Calculated properties

DFT (PBEsol) predicts that CuAu-type NiPt has an average DOS within approximately ±0.4 eV of the Fermi level of 1.492 states/eV per atom, a spin polarisation near the Fermi level of -33.66 % and a highest spin moment of any atom of 0.719 Bohr magnetons. In experiments on Ni0.5Pt0.5 (alloy, Fm-3m), the ordered moment is 0.28 μB (for Ni, magnetic diffuse neutron scattering).

HSE06 hybrid DFT gives MnZnGa (space group No. 129) an average DOS within approximately ±0.2 eV of the Fermi level of 0.343 states/eV per atom, a spin polarisation near the Fermi level of -20.61 % and a highest spin moment of any atom of 4.241 Bohr magnetons.

r2SCAN meta-GGA predicts that Rb2In2SiGe3O12 (space group P1) has a CBM effective mass of 0.35 mₑ.

r2SCAN meta-GGA gives beta-NiMn (uniaxially strained by +4.5% along [001], zero transverse strain) a mean nearest-neighbour distance of 2.569 Å, a shortest Ni–neighbor distance in the first coordination shell of 2.569 Å and a maximum first-shell Ni–neighbour separation r_max of 2.569 Å.

DFT (PBEsol) gives Sc2CuAl3 (space group No. 166) an average DOS within approximately ±0.2 eV of the Fermi level of 0.785 states/eV per atom, a polycrystalline shear modulus in the Voigt-Reuss-Hill approximation of 68.33 GPa, a Hill-averaged Young's modulus of 166.7 GPa, a single-crystal elastic constant C11 of 194.6 GPa, a single-crystal elastic constant C12 of 53.14 GPa and a single-crystal elastic constant C13 of 48.49 GPa.

DFT-LDA gives Ga2AlP2N (space group No. 8) an atomic volume of 16.6 Å3/atom.

DFT (PBEsol) gives In2S2Se (space group No. 109) (remark: doubtful) a harmonic average of the effective mass of holes over crystal directions of 0.726 mₑ.

DFT-LDA predicts that Ta4Nb2C3 (space group No. 156) has an average DOS within approximately ±0.2 eV of the Fermi level of 0.273 states/eV per atom.

DFT (PBEsol) predicts that Ag2TaAsO6 (space group No. 2) has a bulk modulus of 65 GPa.

r²SCAN+SOC predicts that HgCd2Sn2Te5 (space group Imm2) (on the lattice of HgPb2Sn2Te5) has an average DOS within approximately ±0.2 eV of the Fermi level of 0.279 states/eV per atom.

PET-MAD-S 1.6 (machine-learned potential) predicts that AlB2-type TiB2 (-1.2% equibiaxial strain in (10-10)) has a lowest optical-branch frequency at the BZ center (negative for an imaginary mode) of 499.8 cm-1.

DFT (PBEsol) gives Nb6Al2InC3 (space group No. 8) a bulk modulus of 180 GPa.

r2SCAN meta-GGA gives SrS2 (space group I4/mcm) an atomic volume of 24.0 Å3/atom.

PET-OMat-S (machine-learned potential) gives NbWB2 (space group Pmc21) (remark: without LO-TO splitting) a highest-frequency Γ mode without LO–TO splitting of 638 cm-1.

r2SCAN meta-GGA gives Ni2GaAl (space group No. 225) (remark: without LO-TO splitting) a highest-frequency Γ mode without LO–TO splitting of 315 cm-1.

OFR2 predicts that TiNbGe (space group No. 139) (in the TiVGe lattice) has an average DOS within approximately ±0.2 eV of the Fermi level of 0.457 states/eV per atom.

r2SCAN meta-GGA gives In5P3As2 (space group No. 5) an atomic volume of 26.8 Å3/atom.

TM gives TiNiPd2 (space group P4/mmm) (at 9 GPa) an average DOS within approximately ±0.2 eV of the Fermi level of 0.434 states/eV per atom and an average v_F of 2.296 10⁵ m/s.

MACE-MPA-0 (machine-learned potential) gives Ni3PdIn8 (space group No. 221) a bulk modulus of 69 GPa.

r2SCAN meta-GGA predicts that SrNb2O6 (space group No. 12) (remark: doubtful) has a harmonic average of the effective mass of holes over crystal directions of 1.357 mₑ.

SevenNet-0 (machine-learned potential) gives BaRh3B2 (space group No. 191) a single-crystal elastic constant C44 of 54.73 GPa, a ν_VRH of 0.343, a v_L (polycrystal) of 5.050 km/s, a transverse elastic wave velocity in the polycrystal of 2.467 km/s and a Debye temperature Θ_D from the average sound velocity of 338.0 K.

PET-OMat-S (machine-learned potential) gives IrPdGeSi (space group No. 31) a bulk modulus of 168 GPa.

DFT (PBEsol) predicts that MoAl (space group Fd-3m) has an atomic volume of 14.7 Å3/atom.

r2SCAN meta-GGA predicts that Ca2V2O7 (space group No. 12) has an atomic volume of 14.8 Å3/atom.

r2SCAN meta-GGA predicts that Ti3GeN4O2 (space group No. 1) (remark: doubtful) has a CBM effective mass of 2.47 mₑ.

r2SCAN meta-GGA gives ZnAlAsS (space group No. 160) a lowest optical-branch frequency at the BZ center (negative for an imaginary mode) of 74.43 cm-1, a ⟨ε_∞⟩ of 6.755 and a n_∞ (orientational average) of 2.599.

HSE06 hybrid DFT predicts that RuAlO4 (space group P21/c) (remark: doubtful) has a computed electronic band gap of 0.84 eV.

HSE06+D3 gives 1T-HfS2 a computed electronic band gap of 1.97 eV. When it is measured, the band gap is 1.96 eV (1T octahedral layered).

DFT (PBEsol) predicts that zinc-blende CdTe (space group F-43m) (+3% shear strain between [001] and [110]) has a computed electronic band gap of 0.57 eV. Experiment gives unstrained CdTe (sphalerite, F-43m) a band gap of 1.5 eV (at Γ).

r²SCAN0 predicts that Ga5AlNP5 (space group Cm) has an atomic volume of 18.4 Å3/atom.

DD-RSH-CAM gives Cs2AuAs (space group Cmcm) a computed lowest direct bandgap of 1.953 eV.

r²SCAN+D3(BJ) gives LuLiO2 (space group No. 194) an E_form of -3.09 eV per atom.